First-principles data

| Compound | Space group | Case | measured | Functional | Theoretical band gap [eV] |
|---|---|---|---|---|---|
| corundum-type In2O3 | R-3c | (0001) surface, 4.9 Å film | bulk In2O3 (corundum type, R-3c): band gap 3.0 eV (approximate) | HSE06@PBE | 2.60 |
| HfPtSi | No. 62 | (110) slab, slab thickness = 8.3 Å | - | PBE | 0.00 |
| Hf2GeSiO8 | No. 82 | - | - | PBEsol | 4.52 |
| TaSe2 (tantalum diselenide) | No. 194 | - | band gap 0 eV (2H, a metal, no gap) | optB88-vdW | 0.00 |
| wurtzite Si0.5Ge0.5 | No. 186 | (11-20) slab, 5.9 Å slab, dangling bonds saturated with H | Si0.5Ge0.5 (alloy, amorphous): optical gap 1.43 eV (film, hydrogenated a-Si,Ge:H, about 50 at.% Ge, magnetron sputtered, Tauc plot) | HSE06@PBE | 2.85 |
| monoclinic zirconia | No. 14 | (010) slab, slab thickness = 10.5 Å | bulk ZrO2 (P21/c): band gap 5.5 eV | HSE06@PBE | 3.52 |
| Ta3WC4 | No. 221 | - | - | r²SCAN | 0.00 |
| As2S3 (arsenic trisulfide) | - | 2D slab | - | PBEsol | 1.96 |
| YAlInN3 | No. 156 | (11-20) slab, slab thickness = 9.7 Å | - | PBE | 0.53 |
| ordered InSb0.5As0.5 | No. 115 | - | InSb0.5As0.5 (alloy, zinc blende, F-43m): band gap 0.11 eV (film, 5 K, magneto-infrared transmission) | r2SCAN+D4 | 0.00 |
| berndtite (tin disulfide) | No. 164 | 2D slab, 3L | SnS2 (P-3m1): band gap 2.27 eV (monolayer) | HSEsol | 2.19 |
| NbS2 | P63mc | sheet, 1 layer | bulk NbS2 (phase not stated): band gap 0 eV (a metal, no gap) | PBEsol | 0.00 |